Calculated properties

At the PET-OMAD-S (machine-learned potential) level, Ti2SiGe3 in Cm shows an average volume per atom of 15 Å³/atom.
At the OFR2 level, MoAlB4 in P6/mmm shows an average volume per atom of 9 Å³/atom.
According to r2SCAN-L, PdPtB2 in I-4m2 (pressurized to 4.5 GPa) has an average volume per atom of 13 Å³/atom.
According to PBEsol, TiPd2O6 in P-31m has an average volume per atom of 10 Å³/atom.
At the r2SCAN level, HfNb2WO10 in P4mm shows an average volume per atom of 14 Å³/atom.
According to HSE06, GaAl4Sb3As2 in R3m has an average volume per atom of 27 Å³/atom.
At the HSE03 level, Ni2Ga2Sn in P-3m1 shows an average volume per atom of 15 Å³/atom.
At the LDA level, Cd2OSe in P3m1 (pressurized to 1 GPa) shows an average volume per atom of 21 Å³/atom.
At the rVV10 level, In4Se5S in Cm (+1.2% uniaxial strain along [010]) shows an average volume per atom of 27 Å³/atom.
According to PBEsol, Co2Zn2Ge in P-3m1 has an average volume per atom of 13 Å³/atom.
According to r2SCAN, CdZn7O8 in P3m1 has an average volume per atom of 12 Å³/atom.
According to SCAN, Ti3AlC in Pm-3m (uniaxial strain ε = +1.5% along [110]) has an average volume per atom of 15 Å³/atom.
According to PBEsol, LiCaCoH6 in F-43m has an average volume per atom of 8 Å³/atom.
At the HISS level, MnFeB2 in Amm2 (ε_biax = +4.5% in the (001) plane) (remark: doubtful) shows an average volume per atom of 9 Å³/atom.
According to PET-OMat-S (machine-learned potential), RbAu3Si in R3m has an average volume per atom of 24 Å³/atom.
When In (I4/mmm) is measured, the volume is 25.49 Å³/atom (diffraction). According to r2SCAN, In in R-3m has an average volume per atom of 26 Å³/atom.